Computed values

DFT (r2SCAN) run on zinc-blende SiGe (space group F-43m), +0.5% biaxial strain in the (111) plane finished: cell volume per atom = 21.5 Å³/atom
PET-OMAD-S+D3(BJ) (machine-learned potential) run on 1T-HfSe2 finished: cell volume per atom = 22.5 Å³/atom
DFT (r2SCAN) run on FeSi-type BeAu finished: cell volume per atom = 12.9 Å³/atom [experimental value: volume = 12.71 Å³/atom (diffraction)]
DFT-PBEsol run on K4CdN2 (space group R-3m) finished: cell volume per atom = 24.6 Å³/atom